PBE0@PBE predicts that demicheleite-(I) (bismuth sulfoiodide) (Pnma, orthorhombic) (+1.5% uniaxial strain along [010]) has a computed band gap of 3.03 eV. Experiment gives unstrained BiSI (Pnma) a band gap of 1.51 eV (powder, diffuse reflectance).

HSE06@PBE predicts that ordered WS0.75Se1.25 (P3m1, trigonal) has a computed band gap of 1.17 eV.

DFT (r2SCAN) predicts that cadmium metastannate (R32, rhombohedral) (-1.5% biaxial strain in the (0001) plane) (remark: without LO-TO splitting) has a top optical phonon of 656 cm⁻¹.

AM05 predicts that Ba2ZrTiO6 (Fm-3m) (started as Fm-3m) has a volume of 13.6 Å³ per atom.

DFT-PBE gives ReFe2Si7 (Cmcm) an energy of formation of -0.27 eV per atom.

AM05 gives hafnium titanium vanadium oxide (HfTiV2O8) (Cmm2, orthorhombic) a density of states within about 0.4 eV of the Fermi level of 0.372 states/eV per atom, a spin polarisation near the Fermi level of 87.36 % and a largest spin moment on one atom of 1.018 μB.

DFT (LDA) gives WMoS3Te (Imm2, orthorhombic) a computed smallest direct gap of 0.550 eV.

DFT-PBEsol predicts that Al2TaNbO8 (Cm) has a shortest distance from Ta to its first shell of neighbours of 1.815 Å and a longest distance from Ta to its first shell of neighbours of 2.258 Å.

PET-OMat-S (machine-learned potential) predicts that Mg2CdZnS4 (Pm) has an energy of formation of -1.06 eV per atom.

DFT-PBEsol predicts that lanthanum lutetium aluminum oxide (LaLuAl2O6) (Imm2, orthorhombic) (-1.5% biaxial strain in the (100) plane) has a lattice constant a of 5.329 Å, a lattice constant b of 7.343 Å, a lattice constant c of 5.208 Å, a density of 7.559 g/cm³, a mean distance to the nearest neighbour of 1.956 Å and a shortest distance from La to its first shell of neighbours of 2.305 Å.

MEAM (force field) gives Fe13Mn3 (P4/mmm) (+1.5% biaxial strain in the (001) plane, other dimensions held) an energy relative to the unstrained cell of 5.783 meV/atom and a mean in-plane stress, positive in tension of 5.040 GPa.

DFT-PBE predicts that indium gallium magnesium oxide (InGaMgO4) (R3m, rhombohedral) has a volume of 12.1 Å³ per atom.

DFT-PBE predicts that copper aluminum chromium sulfide (CuAlCr4S8) (F-43m, cubic) (-0.5% biaxial strain in the (111) plane) has a volume of 17.5 Å³ per atom.

DFT (LDA) predicts that SnCSi2O8 (C2, monoclinic) has a computed band gap of 2.78 eV.

LDA+SOC gives MoP (P-6m2) (+0.8% uniaxial strain along [11-20]) a density of states within about 0.2 eV of the Fermi level of 0.419 states/eV per atom and a mean Fermi velocity of 5.851 10⁵ m/s.

LAK predicts that full-Heusler FeCo2Si has a net moment of 1.50 μB per atom. In the lab, FeCo2Si (Fm-3m) shows a saturation moment per atom of 1.48 μB (1.8 K, SQUID magnetometry).